Calculated properties

crystal; space group; system; method; computed band gap Eg [eV]; experiment
tetragonal TiSi2C3; #119; -; HSE; 1.6; -
InGaSb2N4; I-4; on the lattice of InGaAl2N4; PW91; 0.0; -
sodium chloride; -; in the AgCl lattice; GW (G0W0 from PBE); 8.5; unstrained NaCl (Fm-3m): band gap 8.6 eV (298 K)
tetragonal YBi2O4Cl; #123; -; GW (G0W0 from PBE); 2.1; band gap 2.5 eV (powder, diffuse reflectance)